Calculated properties

* tetragonal tantalum nickel germanide (TaNiGe₂) in I4/mmm: PET-OMat-S (machine-learned potential) (remark: without LO-TO splitting) maximum zone-center phonon frequency (no LO-TO splitting) 201 cm^-1
* trigonal TaSi₄C₃Ge₂ in P3m1, under 1 GPa: GFN1-xTB (tight binding) cell volume per atom 14 Å^3/atom
* monoclinic Rh-Ag-Cu compound RhAgCu₄ in Cm: DFT (PBE) formation energy 0.1 eV atom⁻¹
* tetragonal ordered Hf₀.₅Zr₀.₅O₂ in I4̄m2: DFT (PBEsol) polycrystalline shear modulus in the Voigt-Reuss-Hill approximation 42.24 GPa, VRH Young's modulus 117.8 GPa, elastic modulus C11 346.6 GPa, elastic modulus C12 107.0 GPa, elastic modulus C13 143.9 GPa
* orthorhombic hafnium platinum silicide (HfPtSi₂) in Pmma: PET-OMat-S (machine-learned potential) cell volume per atom 16 Å^3/atom
* hexagonal tantalum tungsten nitride (TaW₅N₆) in P6̄m2: LAK DOS within ~0.4 eV of EF 0.464 states/eV per atom
* rhombohedral mercury cadmium zinc sulfide (HgCd₂Zn₂S₅) in R3m, +1% (0001) biaxial strain: DFT (PBE) hole effective mass mh* harmonically averaged over directions 0.299 m_e, strain energy per atom 1.199 meV/atom, average in-plane normal stress (+ tensile, − compressive) 0.965 GPa
* tetragonal hafnium oxide in P4₂/mnm, same cell size and shape as TiO₂: DFT-LDA computed lowest direct bandgap 4.131 eV [experiment: unstrained HfO2 (monoclinic, P21/c): smallest direct gap 5.61 eV (powder, 300 K, diffuse reflectance)]
* Hf4GeAlC2 in P-6m2: SevenNet-l3i5 (machine-learned potential) polycrystalline shear modulus in the Voigt-Reuss-Hill approximation 63.10 GPa, VRH Young's modulus 164.3 GPa, elastic modulus C11 223.6 GPa, elastic modulus C12 100.8 GPa, elastic modulus C13 99.04 GPa, elastic modulus C33 198.8 GPa
* hexagonal Gd₃Pd₇BC in P6₃/mmc: PBE+U formation energy -0.5 eV atom⁻¹
* trigonal Ca-Mg-Bi compound CaMg₂Bi₂ in P3̄m1: SevenNet-l3i5 (machine-learned potential) elastic modulus C44 14.31 GPa, νH 0.337, longitudinal wave speed cL in a polycrystal 3.105 km/s, S-wave velocity of the polycrystalline material 1.541 km/s, Debye temperature ΘD from the average sound velocity 164.3 K
* trigonal ordered MoS₁.₅Te₀.₅ in P3m1, -4.5% biaxial (0001) strain at constant perpendicular cell length: vdW-DF2 computed band gap 0.5 eV
* orthorhombic hafnium tin oxide (HfSnO₄) in Cmmm, -0.8% (100) biaxial strain: AM05 strain energy per atom 2.616 meV/atom, average in-plane normal stress (+ tensile, − compressive) -4.297 GPa
* Fe in I4/mmm: DFT (PBE) cell volume per atom 11 Å^3/atom [experiment: Fe (Im-3m): volume 11.73 Å³/atom (diffraction)]
* Ti2TaNbRu4 in P4/mmm: PET-OMat-S (machine-learned potential) cell volume per atom 15 Å^3/atom
* trigonal ordered AlAs₀.₅Sb₀.₅ in P3m1: PET-MAD-S 1.6 (machine-learned potential) formation energy -0.4 eV atom⁻¹
* triclinic sodium manganese dioxide in P1̄: DFT (PBEsol) cell volume per atom 11 Å^3/atom [experiment: NaMnO2 (C2/m): volume 10.70 Å³/atom (diffraction)]
* MgGeO3 in Cm, +1% uniaxial strain along [100]: DFT (r2SCAN) cell volume per atom 11 Å^3/atom [experiment: unstrained MgGeO3 (C2/c): volume 10.88 Å³/atom (293 K, diffraction)]
* orthorhombic hafnium zirconium tin oxide (HfZr₂SnO₈) in Amm2, -0.5% (010) biaxial strain: DFT (PBE) cell volume per atom 12 Å^3/atom
* cubic perovskite strontium titanate, -1% (110) biaxial strain: PBE0 computed lowest direct bandgap 4.320 eV [experiment: unstrained SrTiO3 (cubic perovskite, Pm-3m): smallest direct gap 3.75 eV (Γ-Γ)]
* tetragonal ordered Hf₀.₆Zr₀.₄O₂ in I4/mmm: MACE-MPA-0 (machine-learned potential) elastic modulus C44 48.61 GPa, νH 0.323, longitudinal wave speed cL in a polycrystal 6.491 km/s, S-wave velocity of the polycrystalline material 3.317 km/s, Debye temperature ΘD from the average sound velocity 495.9 K
* BaSrTi2O6 in Imm2, +3.6% biaxial strain in the (010) plane, other dimensions held: DFT (PBE) average nearest-neighbor distance 2.042 angstrom, minimum distance from Ba to its nearest neighbors 2.771 angstrom, longest Ba bond length in the first coordination shell 3.167 angstrom
* MnTe in P63/mmc: WC mean Fermi velocity ⟨vF⟩ 3.433 10⁵ m/s, maximum atom-resolved spin moment 4.222 μ_B [experiment: ordered moment 5 μB (NiAs type, for Mn)]
* wurtzite ZnSe in P63mc: DFT (PBE) computed lowest direct bandgap 1.192 eV [experiment: band gap 2.83 eV (wurtzite, 300 K)]
* Mg2GeSiN4 in P21: DFT-LDA computed lowest direct bandgap 3.794 eV
* trigonal Mg₆S₃Se₂Te in P3m1: PET-MAD-S 1.6 (machine-learned potential) elastic modulus C44 16.28 GPa
* orthorhombic sodium gold phosphide (Na₂AuP) in Cmcm, uniaxial strain ∥ [001]: +1%: DFT (PBE) strain energy per atom 0.100 meV/atom, uniaxial stress σ (positive in tension) 0.243 GPa
* hexagonal thallium in P6₃/mmc, +1% (0001) biaxial strain: DFT (PBE) DOS within ~0.2 eV of EF 0.454 states/eV per atom, mean Fermi velocity ⟨vF⟩ 10.30 10⁵ m/s, average in-plane normal stress (+ tensile, − compressive) 0.459 GPa
* rhombohedral TaWCN in R3m, uniaxial strain ∥ [0001]: -1.5%: DFT (PBEsol) DOS within ~0.2 eV of EF 0.328 states/eV per atom, mean Fermi velocity ⟨vF⟩ 6.605 10⁵ m/s, strain energy per atom 2.463 meV/atom, uniaxial stress σ (positive in tension) -4.823 GPa
* rhombohedral Ga₂Al₃As₄Sb in R3m, +2.4% (101̄0) biaxial strain: GFN1-xTB (tight binding) cell volume per atom 24 Å^3/atom
* In2PAs in P3m1: hybrid DFT (HSE06) computed lowest direct bandgap 0.611 eV
* monoclinic tantalum niobium nitride (Ta₅NbN₆) in Cm, uniaxial strain ∥ [100]: +3%: PET-MAD-S 1.6 (machine-learned potential) cell volume per atom 12 Å^3/atom